First-principles data

alpha-gallium sesquioxide (R3̄c, No. 167), -1.5% uniaxial strain along [1-100]; HSE06@PBE; computed bandgap: 4.44 eV [measured: unstrained Ga2O3 (α, corundum, R-3c): band gap 5.1 eV]
manganese bismuthide (P6₃/mmc, No. 194), -0.75% biaxial strain in the (11-20) plane; LDA; mean carrier speed at the Fermi energy: 3.253 10⁵ m/s; spin polarization near the Fermi level: -27.42 %; largest atomic spin magnetic moment: 2.910 Bohr magnetons; strain energy per atom: 0.978 meV/atom; average in-plane stress (σxx + σyy)/2 (tensile > 0): -0.759 GPa [measured: MnBi (P63/mmc): ordered moment 3.9 μB (for Mn, at 5 K, by neutron diffraction, on a single crystal)]
ZnHgS₂ (R3̄m, No. 166); LDA; minimum optical phonon frequency ω_min at the Γ point (imaginary modes negative): -105.3 cm-1
InZr₂Te₃ (P3̄m1, No. 164); LDA; computed bandgap: 0.00 eV